Simulation summary

cubic chromium nitride was studied in PBEsol (remark: in its own antiferromagnetic order), where its net moment equals 0.0 μB/atom.
La3Si2 (P4/mbm, tetragonal) was studied in MS2, where its net moment equals 0.1 μB/atom.
rutile ruthenium dioxide was studied in vdW-DF3-opt2, where its net moment equals 0.0 μB/atom.
Cr3Si-type triniobium aluminide was studied in r²SCAN0, where its net moment equals 0.5 μB/atom.
C15 LaRu2 (Fd-3m) was studied in PBE+D3, where its net moment equals 0.0 μB/atom.
Within HSE06, Ba2YbTaO6 (Fm-3m, cubic) is found to have a net moment of 0.1 μB/atom.
Within HSE06, hexagonal pentatitanium trisilicide is found to have a net moment of 0.0 μB/atom.
Measurements on Co3Sn2S2 (R-3m) find a saturation moment per atom of 0.1314 μB (single crystal, magnetisation). shandite Co3Sn2S2 was studied in r²SCAN+rVV10, where its net moment equals 0.1 μB/atom.
Within AM05, Pb2MnO4 (P-421c, tetragonal) (remark: in its own antiferromagnetic order) is found to have a net moment of 0.0 μB/atom.
Within r2SCAN, V (vanadium) (Im-3m, cubic) is found to have a net moment of 0.0 μB/atom.
BaCoF4 (Cmc21, orthorhombic) was studied in r²SCANh (remark: in its own antiferromagnetic order), where its net moment equals 0.0 μB/atom.
Measurements on Nd3Ni13B2 (phase not stated) find a saturation moment per atom of 0.381 μB (4.2 K, at 9 T). Nd3Ni13B2 (P6/mmm, hexagonal) was studied in rev-vdW-DF2 (remark: 4f moments left out), where its net moment equals 0.1 μB/atom.
When BaRuO3 (3C cubic perovskite, Pm-3m) is measured, the saturation moment per atom is 0.16 μB. Within revPBE, 9R-barium ruthenate (R-3m, rhombohedral) is found to have a net moment of 0.0 μB/atom.
Within HSE06+D3, orthorhombic yttrium orthoferrite (remark: in its own antiferromagnetic order) is found to have a net moment of 0.0 μB/atom.
Within HSE06, perovskite samarium chromite (remark: in its own antiferromagnetic order; 4f moments left out) is found to have a net moment of 0.0 μB/atom.
Ru2VGe (Fm-3m, cubic) was studied in HSEsol (remark: in its own antiferromagnetic order), where its net moment equals 0.0 μB/atom.